DFT results

Al1 As1 P1 Tl1 (R3m) was studied in GGA-PBE, where its formation energy equals -0.14 eV per atom. Within PBEsol0, hafnium carbide (HfC) (P63mc) is found to have a theoretical band gap of 0.00 eV. Within GGA-PBE, Cd2SeTe (P3m1) (+1.5% biaxial strain in the (0001) plane) is found to have an a-axis lattice constant of 4.585 Å, a c of 7.310 Å, a volumetric mass density of 5.382 g/cm3, a mean nearest-neighbour distance of 2.739 Å, a shortest Cd nearest-neighbour distance of 2.684 Å and a maximum distance from Cd to its first-shell neighbors of 2.863 Å. intermetallic Fe3PtNi2 (C2/m) ((001)-plane biaxial strain: +1%) was studied in PET-OMat-S (machine-learned potential), where its V/N equals 12.3 Å3/atom. Ba2Hf2O5S (I4/mmm) was studied in GGA-PBE, where its theoretical band gap equals 2.16 eV. B2 Cd1 Hf1 O6 (R-3) (at 6 GPa) was studied in HSE, where its theoretical band gap equals 6.12 eV. Within PET-OMAD-S (machine-learned potential), wurtzite BN ((11-20)-plane biaxial strain: +0.8%) is found to have a V/N of 6.0 Å3/atom. Experimentally, unstrained BN (F-43m) has a volume of 5.91 Å³/atom (diffraction). Within TPSS, strontium manganese vanadium oxide (Sr2MnVO6) (Fm-3m) (remark: doubtful: it includes the strain energy of another functional's geometry) is found to have a formation energy of -2.60 eV per atom. Within PBEsol+D3(BJ), β-SbO2 (under uniaxial strain of +0.8% in the [001] direction) (remark: doubtful) is found to have a hole effective mass mh* harmonically averaged over directions of 2.506 m_0. NiWMo2 (Cmm2) was studied in GGA-PBE, where its density of states N(E) averaged over approximately EF ± 0.2 eV equals 0.778 states/eV per atom and its average electron speed at the Fermi level equals 4.642 10⁵ m/s. titanium nickel silicide (TiNiSi2) (P4/mmm) ((001)-plane biaxial strain: -3%) was studied in GGA-PBE, where its density of states N(E) averaged over approximately EF ± 0.2 eV equals 0.520 states/eV per atom, its energy relative to the unstrained structure equals 20.81 meV/atom and its average in-plane normal stress (+ tensile, − compressive) equals -9.281 GPa. Within PBE+U, GdMoO4Br (P-1) is found to have a maximum spin magnetic moment on a single atom of 6.850 Bohr magnetons. hafnium zirconium oxide (Hf2Zr3O10) (I4/mmm) was studied in MACE-MPA-0 (machine-learned potential), where its C44 equals 44.12 GPa, its isotropic Poisson ratio (VRH) equals 0.331, its vL (polycrystal) equals 6.768 km/s, its aggregate shear-wave velocity VS equals 3.401 km/s and its θD from elastic constants equals 507.3 K. Within PET-OMat-S (machine-learned potential), Al1 Bi2 In3 Sb2 (Cm) (remark: without LO-TO splitting) is found to have an ω_max(Γ) of 280 cm-1. Within MACE-MPA-0+D3(BJ) (machine-learned potential), Hf3ZrO8 (P-43m) is found to have a lowest zone-centre optic mode frequency (negative when imaginary) of -128.7 cm-1. intermetallic BaAl4 (I4/mmm) ((001)-plane biaxial strain: +1.5%) was studied in r2SCAN+D3(BJ), where its V/N equals 23.8 Å3/atom.